DFT results

Task: estimate the DFT-r2SCAN result for Nd$_2$Be$_2$SiO$_7$ (P$\bar{4}$2$_1$m).
Answer: average on-site harmonic force constant for neodymium 242 N/m, average on-site harmonic force constant for beryllium 256 N/m, average on-site harmonic force constant for silicon 715 N/m and average on-site harmonic force constant for oxygen 270 N/m

Q: What does r2SCAN+SOC give for holes in Sr2P2O7 (Pnma)?
A: The maximum PF/τ at 300 K is 7.7 ×10¹⁰ W/(m K² s), the maximum PF/τ at 600 K is 12 ×10¹⁰ W/(m K² s) and the maximum PF/τ at 900 K is 15 ×10¹⁰ W/(m K² s).

Task: estimate the r2SCAN+SOC result for positive charge carriers (holes) in C$_{12}$H$_{22}$CaO$_{14}$ (C2) (remark: The holes are so heavy that they may hop rather than move in bands, which the calculation assumes).
Answer: thermoelectric power (TEP) at 300 K with doping of 1e+18 per cubic centimetre 695 μV/K, thermoelectric power (TEP) at 300 K with doping of 1e+19 per cubic centimetre 497 μV/K, thermoelectric power (TEP) at 300 K with doping of 1e+20 per cubic centimetre 297 μV/K and thermoelectric power (TEP) at 300 K with doping of 1e+21 per cubic centimetre 94 μV/K

Q: What does DFT-r2SCAN give for Ho$_2$HgO$_4$ (C2/m)?
A: The average volume per atom is 14.5 A^3/atom.
Experiment gives it a volume of 14.80 Å³/atom (diffraction).

Task: estimate the DFT-r2SCAN result for scheelite-type RbIO$_4$.
Answer: position of the strongest infrared absorption band 853 cm-1, band strength A of the most intense IR absorption 595 km/mol, total IR intensity 1398 km/mol and highest polar LO phonon frequency 884 cm-1

Q: What does HSE06+SOC give for AgO (P21/c)?
A: The Seebeck coefficient along the most conductive principal axis at 600 K without doping is -591 μV/K, the Seebeck coefficient along the most conductive principal axis at 900 K without doping is -384 μV/K, the S (undoped, second-best conducting axis, 600 K) is -4 μV/K, the S (undoped, second-best conducting axis, 900 K) is -7 μV/K, the Seebeck coefficient α without doping (third most conductive axis, T = 600 K) is 320 μV/K and the Seebeck coefficient α without doping (third most conductive axis, T = 900 K) is 191 μV/K.

Task: estimate the r2SCAN+rVV10 and r2SCAN result for Li(NH3)B3H8 (Cc).
Answer: centre wavenumber of the strongest Raman band 2506 cm-1, Raman peak area percent (strongest line) 20, differential Raman cross section per unit volume of the strongest line 130 ×10⁻⁹ per cm per sr, summed Raman efficiency ΣS_i (all peaks) 670 ×10⁻⁹ per cm per sr and average electronic permittivity ε$_{el}$ 2.37

Q: What does DFT-r2SCAN give for K$_2$SrP$_4$O$_{12}$ (I$\bar{4}$)?
A: The centre wavenumber of the strongest Raman band is 1158 cm-1, the Raman peak area percent (strongest line) is 24, the differential Raman cross section per unit volume of the strongest line is 36 ×10⁻⁹ per cm per sr, the summed Raman efficiency ΣS_i (all peaks) is 150 ×10⁻⁹ per cm per sr and the average electronic permittivity ε$_{el}$ is 2.35.

Q: What does r2SCAN+SOC give for Cu$_2$MgO$_4$ (I4$_1$/a) (remark: The undoped crystal's own electrons and holes change the coefficient by 10 μV/K or more up to 10¹⁸ per cm³ at 600 K and up to 10¹⁹ at 900 K, and the second set's often at heavier doping and lower temperature too. Those values, of which some even have their sign reversed, hang on the gap, and on giving electrons and holes the same relaxation time. r2SCAN usually makes a gap too narrow; The holes are so heavy that they may hop rather than move in bands, which the calculation assumes)?
A: The intrinsic thermopower at 600 K with a scattering rate proportional to the density of states is -782 μV/K and the intrinsic thermopower at 900 K with a scattering rate proportional to the density of states is -535 μV/K.

Q: What does DFT-r2SCAN give for Li$_3$LaAs$_2$ (P$\bar{3}$m1)?
A: The Froehlich coupling parameter of the electron polaron is 0.798, the binding energy of the electron polaron is 23 meV, the electron-polaron mass m$_{pol}$ is 0.41 mₑ, the hole polaron coupling constant (Froehlich alpha) is 1.22, the polaronic binding energy of a hole is 35 meV and the polaron effective mass m$_p$* (holes) is 0.83 mₑ.

Q: What does r2SCAN+SOC give for Bi$_3$SeS$_3$ (P2$_1$/m) (remark: The undoped crystal's own electrons and holes change the coefficient by 10 μV/K or more up to 10²¹ per cm³ at 300 K, up to 10²¹ at 600 K and up to 10²¹ at 900 K, and the second set's often at heavier doping and lower temperature too. Those values, of which some even have their sign reversed, hang on the overlap, and on giving electrons and holes the same relaxation time. r2SCAN can close a real gap. HSE06 gives these bands no gap)?
A: The Seebeck coefficient along the most conductive principal axis at 300 K without doping is 0 μV/K, the Seebeck coefficient along the most conductive principal axis at 600 K without doping is -3 μV/K, the Seebeck coefficient along the most conductive principal axis at 900 K without doping is -7 μV/K, the S (undoped, second-best conducting axis, 300 K) is -4 μV/K, the S (undoped, second-best conducting axis, 600 K) is -8 μV/K and the S (undoped, second-best conducting axis, 900 K) is -13 μV/K.

Q: What does DFT-r2SCAN give for HfZrSi$_2$O$_8$ (I$\bar{4}$m2)?
A: The maximum phonon wavenumber is 1113 cm-1, the maximum ω$_{LO}$(Γ) is 1105 cm-1, the first moment of the normalized phonon density of states is 476 cm-1, the Debye temperature from the mean phonon frequency is 912 K, the width of the largest phonon bandgap is 194 cm-1 and the ZPVE is 88.5 meV atom⁻¹.